Task: estimate the PBEsol result for the (103) surface plane of ThCr2Si2-type LaIr<sub>2</sub>Si<sub>2</sub>.
Answer: surface formation energy 1.71 J/m2

Task: estimate the r2SCAN result for KLa12Sn2VO24 in R3.
Answer: enthalpy of formation -3.22 eV atom⁻¹

Q: What does r²SCAN+rVV10 give for IrIn31Sb32 in C2?
A: The max. atomic moment is 0.46 μB, the magnetic polarization J is 0.00 T, the unsigned degree of spin polarisation at E<sub>F</sub> is 0.00 % and the energy of the lowest non-ferromagnetic order relative to the ferromagnetic state is -21 meV per magnetic atom.

Q: What does r2SCAN give for BeZn<sub>2</sub>Si<sub>3</sub>As<sub>6</sub> in #43?
A: The atomic volume is 20.6 Å3/atom.

Q: What does a hybrid's calculation of manganese's light (HSE06 ΔSCF on r²SCAN+U's structure, scaled to measurement) give for ZnTi(BO3)2 in R-3?
A: The Mn²⁺ emission energy is 1.85 eV.

Q: What does HSE06 give for MgZn<sub>2</sub>O<sub>3</sub> in #9?
A: The magnetization M is 0.00 μ_B/atom.

Task: estimate the r2SCAN result for the (110) surface plane of Ni<sub>20</sub>InSn<sub>2</sub>B<sub>6</sub> in #225 (NSP calculation).
Answer: work function φ 4.75 eV

Task: estimate the r²SCAN+rVV10 result for the (110) surface plane of Rb<sub>3</sub>TeF in #221 (atoms: as cut).
Answer: IE (semilocal DFT) 2.04 eV and semilocal EA -0.81 eV